FeCuO3 in R-3, #148 | r2SCANh | energy gap at the r²SCANh level 1.41 eV | minimum direct gap minus fundamental gap from r2SCANh 0.06 eV
V4SrO9 in P4/n, #85 | r2SCANh | energy gap at the r²SCANh level 3.17 eV | minimum direct gap minus fundamental gap from r2SCANh 0.00 eV
Ga2MnS4 in I-4, #82 | r2SCANh | energy gap at the r²SCANh level 3.46 eV | minimum direct gap minus fundamental gap from r2SCANh 0.00 eV; vs experiment: band gap = 3.75 eV (single crystal, along c, spectroscopic ellipsometry)